First-principles data

According to HSE06, AuSbTe (Pc) has a computed energy band gap of 0.6 eV.
At the Boltzmann equation in r2SCAN level, LuCo<sub>3</sub>O<sub>6</sub> (C2/m) (temperature: 300) shows a directionally averaged lattice contribution to the thermal conductivity at 300 K (DFT, r2SCAN) of 28.5 W/(m K), a minimum over directions of the lattice thermal conductivity κ<sub>l</sub> at 300 K from r2SCAN Boltzmann transport of 12.09 W/(m K), a ratio of κ<sub>L</sub> in the most conductive direction to that in the least conductive at 300 K (Boltzmann transport, r²SCAN) of 3.40, a r2SCAN Boltzmann-equation mean phonon linewidth relative to frequency at 300 K of 0.6 % and a fractional contribution of intermode tunnelling to κ<sub>ph</sub> at T = 300 K from the phonon Boltzmann equation in r2SCAN of 1 %.
According to rev-vdW-DF2, cubic perovskite RbSrCl3 has a formation energy of -2.4 eV per atom.
At the r2SCAN level, half-Heusler ZrNiGe (F-43m) (temperature: 300) shows a phonon thermal conductivity κ<sub>ph</sub> in the direction where it is highest, from the Boltzmann equation with r2SCAN at 300 K of 20.23 W/(m K), a minimum over directions of the lattice thermal conductivity κ<sub>l</sub> at 300 K from r2SCAN Boltzmann transport of 20.23 W/(m K), a ratio of κ<sub>L</sub> in the most conductive direction to that in the least conductive at 300 K (Boltzmann transport, r²SCAN) of 1.00, a lattice contribution to the thermal conductivity at 300 K (directional average, single isotope per element, r2SCAN + BTE) of 24.02 W/(m K), a r2SCAN Boltzmann-equation mean phonon linewidth relative to frequency at 300 K of 0.4 % and a fractional contribution of intermode tunnelling to κ<sub>ph</sub> at T = 300 K from the phonon Boltzmann equation in r2SCAN of 0.0 %.
According to r2SCAN, ThPdSn (P-62m) has a formation energy of -0.8 eV per atom.
According to r2SCAN+rVV10, CsScW2O8 (P-3m1) has a magnetization M of 0.0 μB per atom.
According to r2SCAN, LiMnTe<sub>2</sub> (P4/mmm) has a formation energy of -0.6 eV per atom.
According to r2SCAN, Th2Pd3Ge4 (Cmcm) has a mean atomic volume of 20 A^3/atom.
At the r2SCAN+rVV10, from the Fermi surface level, Na<sub>2</sub>Hg<sub>3</sub>PbBi<sub>4</sub> (P4/mmm) shows a mean plasma energy ħω_p of 5.84 eV.
At the r2SCAN level, NiSiS (Pca2<sub>1</sub>) shows a formation energy of -0.5 eV per atom.
According to r2SCAN+rVV10, Zn<sub>2</sub>P<sub>2</sub>Se<sub>6</sub> (C2/m) has a magnetization M of 0.0 μB per atom.
At the r2SCAN level, Sb<sub>2</sub>O<sub>3</sub> (Pnma) shows an electron effective mass m* of 0.97 m₀.
According to r2SCAN+rVV10, CaSeO3 (P21/m) has a magnetization M of 0.0 μB per atom.
According to r2SCAN, ZrNiSb (P6<sub>3</sub>mc) has a magnetization M of 0.0 μB per atom.
According to r2SCAN with spin-orbit coupling, LaSbTe (P4/nmm) has a r2SCAN+SOC band gap of 0.00 eV and a r2SCAN topological gap of 0.00 eV.
At the phonons alone in r2SCAN, at 300 K level, cubic Laves phase CaPd<sub>2</sub> shows an electron MFP at 300 K from r²SCAN of 8.4 nm.
At the PBEsol with the coupling to phonons level, LiAgAl<sub>2</sub> (P4/mmm) shows a Sommerfeld coefficient of 4.03 mJ/(mol K²).
At the Boltzmann equation in r2SCAN level, IrAsTe (Pmn2<sub>1</sub>) (temperature: 300) shows a directionally averaged lattice contribution to the thermal conductivity at 300 K (DFT, r2SCAN) of 27.9 W/(m K).
At the PBEsol level, Na<sub>3</sub>Li<sub>4</sub>Zn<sub>3</sub>Cl<sub>13</sub> (P6<sub>3</sub>) shows a computed E<sub>g</sub>^dir of 4.38 eV.
At the r2SCAN level, RbCu2TaS4 (Ama2) shows a volumetric mass density of 4.43 g/cm^3, a formation energy with respect to competing phases of -16 meV per atom and a cohesive energy E<sub>c</sub> of 4.57 eV per atom.
According to r2SCAN+rVV10, LiO2 (C2/m) has a magnetization M of 0.0 μB per atom.
At the r2SCAN level, NaBF<sub>4</sub> (I4<sub>1</sub>/a) shows a mean atomic volume of 11 A^3/atom. Experiment gives NaBF4 (Cmcm) a volume of 12.11 Å³/atom (diffraction).
According to r2SCAN, CaNiGa3Ge (I4mm) has a computed energy band gap of 0.0 eV.
At the r2SCAN level, Cs3OI (P63/mmc) shows an optical dielectric constant calculated with r2SCAN of 3.37.